DFT results

LaCeO2Te [I4mm], (100) surface, 4.1 Å film | DFT-PBE | ionization energy: 2.3 eV
trigonal Cd1 Hg1 S1 Te1 [#156], (11-20)-oriented surface, thickness t = 4.4 Å | r2SCAN+D3(BJ) | ionization energy: 5.8 eV
trigonal As1 Ga1 In2 Sb2 [#156], (11-20)-oriented surface, thickness t = 4.4 Å | DFT-PBE | ionization energy: 4.9 eV
monoclinic Li1 Na1 Sb2 Se4 [#8], (010)-oriented surface, thickness t = 8.6 Å | DFT (LDA) | ionization energy: 5.1 eV
α-tin(II) oxide, freestanding sheet, 1L | rev-vdW-DF2 | ionization energy: 5.6 eV [lab value: SnO (P4/nmm): ionisation energy = 4.65 eV (film, p-type, measured in air, photoelectron spectroscopy in air)]
AlBiO3 [R-3], (11-20) surface, 5.0 Å film | DFT-r2SCAN | ionization energy: 6.1 eV
osmium diselenide, (001)-oriented slab, approximately 9 Å thick, with S on the outermost Se sites | DFT-HSE06 | ionization energy: 5.4 eV
tetragonal AISe, (110)-oriented surface, thickness t = 6.4 Å | rev-vdW-DF2 | ionization energy: 5.8 eV
SiO2 [Pna21], (010) surface, 17.8 Å film | DFT (LDA) | ionization energy: 8.4 eV [lab value: SiO2 (amorphous): ionisation energy = 9.4 eV]
indium monophosphide, (110)-oriented surface, thickness t = 8.3 Å | HSE06@PBE | ionization energy: 5.6 eV [lab value: ionisation energy = 5.85 eV ((110) face, photoemission)]
phenacite-type trigermanium tetranitride, (0001)-oriented surface, thickness t = 7.7 Å | HSE06@PBE | ionization energy: 6.8 eV
anatase-type ZrO2 [I41/amd], (100) surface, 4.0 Å film | DFT-PBE | ionization energy: 7.1 eV
WZ aluminium arsenide, (11-20)-oriented surface, thickness t = 4.0 Å | r2SCAN+D3(BJ) | ionization energy: 6.0 eV [lab value: AlAs (F-43m): ionisation energy = 6 eV]
tungstenite (tungsten(IV) sulfide) [#194], freestanding sheet, number of layers: 5 | HSE06@PBE | ionization energy: 5.3 eV [lab value: WS2 (R3m): ionisation energy = 5.74 eV (film, 1 layer)]
ScInN2 [P4/mmm], (110) surface, 4.5 Å film | DFT-PBEsol | ionization energy: 3.8 eV
LiNbO3, (0001) film, about 9 Å thick, with K for the outermost Li | DFT-PBE | ionization energy: 3.3 eV